compound & space group & case & experiment & theory & remark & result \\
\hline
Al2 Ga1 In1 N4 & I$\bar{4}$2m, No. 121 & - & - & GGA-PBEsol & - & computed band gap 1.9 eV \\
B3 aluminium arsenide & - & -3% uniaxial strain along [111], other dimensions held & unstrained AlAs (cubic, F-43m): smallest direct gap 2.95 eV & HSE06@PBE & - & computed smallest direct gap 2.811 eV \\
Al2 In1 P2 Sb1 & P3m1, No. 156 & on the lattice of InAl2P2As & - & DFT-LDA & - & computed band gap 0.0 eV \\
calcium magnesium disilicate (CaMgSi$_2$O$_6$) & R$\bar{3}$, No. 148 & - & CaMgSi2O6 (diopside): bulk modulus 112.36 GPa (single crystal, 298 K, isothermal, Hill average from single-crystal constants, Brillouin scattering) & GGA-PBEsol & - & bulk modulus 133 GPa \\
Al1 Cu1 & Pm$\bar{3}$m, No. 221 & - & - & r2SCAN meta-GGA & - & density of states within about 0.2 eV of the Fermi level 0.289 states/eV per atom; mean Fermi velocity 9.040 10⁵ m/s \\
Au1 C1 Sc1 & P6$_3$mc, No. 186 & - & - & HSE06 hybrid DFT & - & computed smallest direct gap 0.525 eV \\
TiRhCuAl & P4mm & - & - & MACE-MPA-0 (machine-learned potential) & - & elastic constant C44 79.82 GPa; Poisson's ratio (Hill average) 0.366; longitudinal speed of sound in a polycrystal 5.463 km/s; transverse speed of sound in a polycrystal 2.513 km/s; elastic Debye temperature 349.4 K \\
C2 Hf1 Ta1 & P4/mmm, No. 123 & - & - & GGA-PBE & doubtful & energy of mixing from TaC and HfC in the Fm-3m structure -21.54 meV/atom \\
zinc-blende InP & F-43m & - & bulk modulus 72.5 GPa & GGA-PBEsol & - & bulk modulus 67 GPa \\
Ti2Li & P63/mmc & - & - & GGA-PBEsol & - & magnetic moment 0.4 μB/atom \\
Janus SnSSe & P3m1, No. 156 & +1% biaxial strain in the (0001) plane & - & PBE+D3(BJ) & - & lattice constant a 3.791 Å; lattice constant c 5.828 Å; density 5.260 g/cm³; mean distance to the nearest neighbour 2.654 Å; shortest distance from S to its first shell of neighbours 2.626 Å; longest distance from S to its first shell of neighbours 2.626 Å \\
copper (Cu) & Fm$\bar{3}$m, No. 225 & +0.8% biaxial strain in the (001) plane & - & MACE-MPA-0 (machine-learned potential) & - & energy relative to the unstrained cell 0.437 meV/atom; mean in-plane stress, positive in tension 0.701 GPa \\
Al1 In1 N2 & R3m, No. 160 & - & - & GGA-PBEsol & - & hole mass (harmonic mean over directions) 0.337 m_e; shear modulus (Hill average) 75.03 GPa; Young's modulus (Hill average) 194.9 GPa; elastic constant C11 277.5 GPa; elastic constant C12 102.1 GPa \\
Cu3Au-type Pt$_3$Zn & - & - & volume 14.75 Å³/atom (diffraction) & GGA-PBE & - & volume 15 Å³/atom \\
α-quartz silicon dioxide & P3$_1$21, No. 152 & - & C33 107.2 GPa (α-quartz, 298 K, constant electric field), C44 57.94 GPa (α-quartz, single crystal, 298 K), Poisson's ratio 0.079 (295 K, Voigt-Reuss-Hill average of measured elastic constants), longitudinal speed of sound 6.04 km/s (quartz, isotropic polycrystalline average), transverse speed of sound 4.09 km/s (295 K, Voigt-Reuss-Hill average of measured elastic constants), Debye temperature 586 K (quartz, single crystal) & GGA-PBEsol & - & elastic constant C33 88.57 GPa; elastic constant C44 52.48 GPa; Poisson's ratio (Hill average) 0.037; longitudinal speed of sound in a polycrystal 5.661 km/s; transverse speed of sound in a polycrystal 3.925 km/s; elastic Debye temperature 541.8 K \\
cubic antiperovskite Ca$_3$NSb & - & -1.6% uniaxial strain along [001] & - & DFT-LDA & - & energy relative to the unstrained cell 2.633 meV/atom; uniaxial stress, positive in tension -2.396 GPa \\
ditantalum silicide (Ta$_2$Si) & P$\bar{3}$m1, No. 164 & - & Ta2Si (I4/mcm): band gap 0 eV (metallic, no gap) & GGA-PBEsol & - & computed band gap 0.0 eV \\
rock-salt LiCl & Fm-3m & - & Poisson's ratio 0.245 (298 K), longitudinal speed of sound 5.273 km/s (rock salt, 295 K, Hill average of measured single-crystal constants, ultrasonic pulse), transverse speed of sound 3.052 km/s (rock salt, 295 K, Hill average of single-crystal constants, ultrasonic pulse), Debye temperature 398 K (300 K, from elastic constants, elastic origin inferred) & GGA-PBEsol & - & Poisson's ratio (Hill average) 0.224; longitudinal speed of sound in a polycrystal 5.546 km/s; transverse speed of sound in a polycrystal 3.306 km/s; elastic Debye temperature 430.4 K \\
cubic aluminium phosphide & - & -4.5% biaxial strain in the (001) plane, other dimensions held & - & GFN1-xTB (tight binding) & - & energy relative to the unstrained cell 47.93 meV/atom; mean in-plane stress, positive in tension -8.850 GPa \\
WMoC & P3m1 & - & - & r2SCAN meta-GGA & - & elastic constant C13 229.9 GPa; elastic constant C33 533.0 GPa; elastic constant C44 154.1 GPa; Drude plasma energy (mean over directions) 6.795 eV; Drude plasma energy (in the basal plane) 6.239 eV; Drude plasma energy (along c) 7.789 eV \\
CaF2-type nickel disilicide & - & +1.5% shear strain between [001] and [110] & - & GFN1-xTB (tight binding) & - & lowest optical phonon at the zone centre (negative if imaginary) 174.4 cm⁻¹ \\
Ag2 Cu1 In1 & P$\bar{6}$m2, No. 187 & - & - & GGA-PBEsol & - & formation energy 0.1 eV/atom \\
NaCl-type lithium iodide & - & - & volume 27.00 Å³/atom (diffraction) & GGA-PBEsol & - & volume 26 Å³/atom \\
Ag1 Cu1 Ir1 Ru1 & P4mm, No. 99 & - & - & PET-OMat-S (machine-learned potential) & - & elastic constant C44 85.95 GPa; Poisson's ratio (Hill average) 0.290; longitudinal speed of sound in a polycrystal 4.633 km/s; transverse speed of sound in a polycrystal 2.518 km/s; elastic Debye temperature 342.5 K \\